DFT results

1. Ru5Pt intermetallic [P-6m2, No. 187]: PET-OMAD-S (machine-learned potential) lowest optical phonon frequency at Γ (imaginary shown as negative) 73.12 cm-1
2. Nb2S3Se [Pm]: vdW-DF2 D(E) averaged from about 0.2 eV below to about 0.2 eV above EF 0.913 states/eV per atom
3. Sn [P6_3/mmc, No. 194]: revTPSS D(E) averaged from about 0.2 eV below to about 0.2 eV above EF 0.054 states/eV per atom
4. SnGe2SeTe2 [Imm2, No. 44], +1.2% biaxial strain in the (001) plane: GGA-PBE average volume per atom 28.8 Å³/atom
5. Ge2ScInS5 [P3m1, No. 156]: r²SCAN+rVV10 C44 8.00 GPa, ν (Hill average) 0.315
6. MnFePd2 [Pmmm]: PET-OMat-S (machine-learned potential) ΔEf -0.08 eV per atom
7. MnCoF2Cl2 [Cmmm, No. 65]: LDA average volume per atom 14.3 Å³/atom
8. zinc blende InP [F-43m, No. 216], -2% biaxial strain in the (001) plane: SCAN hole effective mass mh* harmonically averaged over directions 0.140 mₑ; vs experiment: unstrained InP (F-43m): hole mass = 0.64 m_e (density-of-states)
9. bismuth indium oxide BiIn3O6 [R3, No. 146]: GGA-PBEsol average volume per atom 13.6 Å³/atom
10. GaAlB3N5 [R3m], -1.5% biaxial strain in the (11-20) plane: GGA-PBEsol average volume per atom 7.7 Å³/atom
11. Sn2F3I [Cmcm, No. 63], +1% uniaxial strain along [100]: PET-MAD-S 1.6 (machine-learned potential) average volume per atom 23.0 Å³/atom; vs experiment: unstrained Sn2F3I (Cmcm): volume = 22.97 Å³/atom (diffraction)
12. Al8Te3Se3S2 [P3m1, No. 156]: vdW-DF-cx effective mass of electrons 0.54 mₑ